Simulation summary

We ran DFT-HSE06 on Ga₂SiSe (I4̄2d) and found that its calculated smallest direct band-gap energy E_g,dir is 1.84 eV and its calculated E_gap with SO coupling is 1.67 eV.
When Ba₅Bi₂Te₂S₆ (P3̄m1) is calculated with r2SCAN+rVV10, the net magnetization is 0.00 μB/atom.
When the (021) surface of NaC6H3O4N2·2H2O (P-1) is calculated with DFT-r2SCAN, the surface energy σ is 0.17 J m-2.
When ZrSeS (P3m1) is calculated with DFT-HSE06, the calculated smallest direct band-gap energy E_g,dir is 2.05 eV and the calculated E_gap with SO coupling is 1.19 eV. Measurements on ZrSeS (alloy, P-3m1) find a band gap of 1.32 eV (optical absorption).